Calculated properties

tetragonal CO2 in P42/mnm, tetragonal
functional: PET-OMAD-S+D3(BJ) (machine-learned potential)
bulk modulus: 5 GPa
observed: CO2 (I, Pa-3): bulk modulus = 6 GPa (high-pressure phase, zero-pressure value)

trigonal Nb2MoO6 in P-31m, trigonal, P-31m order with 33% unlike pairs
functional: r²SCAN
energy of formation: -2.55 eV per atom

Ag2ZnSiO4 in Pc, +0.8% biaxial strain in the (001) plane
functional: r²SCAN
lattice constant a: 5.519 Å
lattice constant b: 5.501 Å
lattice constant c: 8.751 Å
density: 5.919 g/cm³
mean distance to the nearest neighbour: 1.849 Å
shortest distance from Si to its first shell of neighbours: 1.634 Å
observed: Ag2ZnSiO4 (Pc): a = 5.42 Å (powder X-ray diffraction, on the paper's own axes)

cubic NaBaTiBiO6 in F-43m, cubic
functional: r²SCAN
volume: 13.3 Å³ per atom

chalcopyrite CdGeP2 in I-42d
functional: HSE06
calculated band gap: 1.72 eV
observed: band gap = 1.8 eV (0 K)

orthorhombic Hf3TiN2 in Amm2, orthorhombic, +0.5% biaxial strain in the (001) plane
functional: HSE06
density of states within about 0.2 eV of the Fermi level: 0.311 states/eV per atom

rhombohedral Ti2CoCuAl4 in R-3m, rhombohedral
functional: WC
density of states within about 0.2 eV of the Fermi level: 0.826 states/eV per atom

tetragonal Sc3Cu2Hg in P4/mmm, tetragonal
functional: PBEsol
volume: 17.9 Å³ per atom

tetragonal Cs2GeCl5Br in I4mm, tetragonal, +3% uniaxial strain along [001]
functional: PBEsol
hole mass (harmonic mean over directions): 1.379 m_e
energy relative to the unstrained cell: 0.537 meV/atom
uniaxial stress, positive in tension: 0.363 GPa

orthorhombic Y3GaO6 in Cmc21, orthorhombic, -1% biaxial strain in the (001) plane
functional: r²SCAN
volume: 13.1 Å³ per atom

rhombohedral AuTaBr6 in R-3, rhombohedral, at 8 GPa
functional: PBEsol
remark: doubtful
hole mass (harmonic mean over directions): 0.389 m_e

orthorhombic Ir3Rh3Al2 in Pmmm, orthorhombic
functional: MACE-MPA-0 (machine-learned potential)
shear modulus (Hill average): 97.96 GPa
Young's modulus (Hill average): 260.1 GPa
Poisson's ratio (Hill average): 0.328
longitudinal speed of sound in a polycrystal: 5.287 km/s
transverse speed of sound in a polycrystal: 2.678 km/s
elastic Debye temperature: 368.4 K